Simulation summary

compound & symmetry & system & measured & method & remark & result \\
\hline
Zn2SnGeO6 & R3 & +3% biaxial strain in the (0001) plane & - & SevenNet-0 (machine-learned potential) & - & energy relative to the unstrained cell 20.58 meV/atom; mean in-plane stress, positive in tension 9.847 GPa \\
1T-SnSe$_2$ & - & under biaxial strain of -1% in the (0001) plane & unstrained SnSe2 (P-3m1): volume = 25.74 Å³/atom (diffraction) & LDA & - & volume 25 Å³ per atom \\
TiO$_2$ & P4$_2$/nmc & 8 GPa & TiO2 (anatase, I41/amd) at ambient pressure: hole mass = 0.8 m_e & rSCAN & doubtful & hole mass (harmonic mean over directions) 1.131 m_e \\
Ta$_2$NbN$_3$ & Cm & under biaxial strain of -1.6% in the (001) plane & - & PBE & - & energy relative to the unstrained cell 12.96 meV/atom; mean in-plane stress, positive in tension -12.03 GPa \\
MgLaLuO$_4$ & I4mm & - & - & PBEsol & - & volume 12 Å³ per atom \\
TiWAl2Co2 & Pm & - & - & PBE & - & volume 13 Å³ per atom \\
BaPbZr$_2$O$_6$ & Pmm2 & -3.6% uniaxial strain parallel to [100] & - & PET-OMat-S (machine-learned potential) & - & volume 15 Å³ per atom \\
TiCr$_3$N$_4$ & Pm$\bar{3}$m & - & - & PBE & - & density 5.896 g/cm³; mean distance to the nearest neighbour 2.091 Å; lattice constant a 4.183 Å; mean distance from the Cr site to its 6 nearest neighbours 2.091 Å \\
PdCoOTe & R3m & - & - & PBEsol & - & net magnetic moment 0.6 μB per atom \\
MoAg & Cmmm & ε = +2.4% along [100], all other strain components zero & - & MACE-MPA-0 (machine-learned potential) & - & lowest optical phonon at the zone centre (negative if imaginary) 81.35 cm⁻¹ \\
2H-AuAlO$_2$ & P6$_3$/mmc & under biaxial strain of -1% in the (0001) plane & - & PBEsol & doubtful & lattice constant c 12.33 Å \\
K$_3$SbO$_3$ & I$\bar{4}$3m & - & K3SbO3 (P213): volume = 20.81 Å³/atom (293 K, diffraction) & SevenNet-l3i5 (machine-learned potential) & - & volume 23 Å³ per atom \\